## zirconium(IV) sulfide, two-dimensional crystal, uniaxially strained by -1.5% along a shortest lattice vector
GFN1-xTB (tight binding) results
energy relative to the unstrained cell: 1.372 meV/atom
uniaxial stress, positive in tension: -0.715 N/m

## NaNiSnO4 (space group #26)
PBE+U results
lattice constant a: 3.048 Å
lattice constant b: 5.726 Å
lattice constant c: 10.34 Å

## hafnium orthosilicate (space group #216)
PBEsol results
remark: without LO-TO splitting
highest zone-center phonon: 1071 cm⁻¹
lab value: HfSiO4 (I41/amd): highest zone-centre phonon 1018 cm⁻¹ (Raman spectroscopy)

## hexagonal zinc(II) selenide, -0.75% equibiaxial strain in (0001)
PBEsol results
lattice constant a: 3.950 Å
lattice constant c: 6.571 Å
density: 5.401 g/cm³
mean distance to the nearest neighbour: 2.431 Å
shortest distance from Zn to its first shell of neighbours: 2.431 Å
longest distance from Zn to its first shell of neighbours: 2.443 Å
lab value: unstrained ZnSe (wurtzite, P63mc): a = 3.996 Å (298 K), density 5.266 g/cm³

## TaNbO5 (space group Pmm2), +1% uniaxial strain along [001], other dimensions held
PBE results
mean distance to the nearest neighbour: 1.940 Å
shortest distance from O to its first shell of neighbours: 1.906 Å
longest distance from O to its first shell of neighbours: 2.230 Å

## CoIr2 (space group #164)
revPBE results
magnetic moment: 0.55 μB per atom

## Ga5P4As (space group #82)
WC results
hole mass (harmonic mean over directions): 0.185 m_e

## AuGaO2 (space group #123)
rVV10 results
volume: 13.9 Å³ per atom

## Pt3Pd5 (space group #35), +1% equibiaxial strain in (001)
PBEsol results
volume: 14.8 Å³ per atom

## Ni7Si4 (space group #187)
PET-OMat-S (machine-learned potential) results
formation energy: -0.47 eV per atom

## epsilon-zirconium(II) hydride
LDA results
elastic Debye temperature: 394.9 K

## Y3NiAlS7 (space group #173), -1% equibiaxial strain in (0001)
PBE results
remark: not the ground state; doubtful
lattice constant c: 6.180 Å
shortest distance from Ni to its first shell of neighbours: 2.425 Å
longest distance from Ni to its first shell of neighbours: 2.458 Å
strain normal to the (0001) plane: 0.973 %

## α-cristobalite SiO2 (space group P41212), +1% uniaxial strain along [110]
Vashishta (force field) results
volume: 13.6 Å³ per atom
lab value: unstrained SiO2 (P41212): volume 14.11 Å³/atom (10 K, diffraction)

## arsenic (space group #221)
PBE+rVV10L results
volume: 20.1 Å³ per atom
lab value: As (R-3m): volume 21.52 Å³/atom (299 K, diffraction)

## Sr2ZrPbO6 (space group #123)
SevenNet-0 (machine-learned potential) results
remark: without LO-TO splitting
highest zone-center phonon: 725 cm⁻¹

## La3InSi (space group Pm-3m)
PBEsol results
bulk modulus: 41 GPa

## CoNi2Pd2 (space group #160)
r²SCAN results
remark: doubtful: it includes the strain energy of another functional's geometry
formation energy: 0.08 eV per atom

## WMoO6 (space group #38), -1% equibiaxial strain in (001)
PBEsol results
longest distance from Mo to its first shell of neighbours: 1.873 Å
strain normal to the (001) plane: 1.028 %

## cubic perovskite potassium trifluoronickelate (space group #221), +3% biaxial (001) strain at constant perpendicular cell length
r²SCAN results
magnetic moment: 0.00 μB per atom

## KNaTiO3 (space group C2/c), -1.5% uniaxial strain along [010]
PBE results
remark: doubtful
hole mass (harmonic mean over directions): 2.527 m_e

## CdZnSSe (space group #156), using the HgZnSSe cell parameters
PBEsol results
remark: without LO-TO splitting
highest zone-center phonon: 292 cm⁻¹

## lead monoxide, two-dimensional crystal
PBEsol results
ionization energy: 4.70 eV

## AgH4GaO4 (space group P2/m), at 3 GPa
HSE06@PBE results
calculated smallest direct gap: 2.933 eV

## MnFeTe2 (space group P-3m1), -0.5% uniaxial strain along [0001]
PBE results
remark: doubtful
density of states within about 0.2 eV of the Fermi level: 0.470 states/eV per atom
spin polarisation near the Fermi level: 39.71 %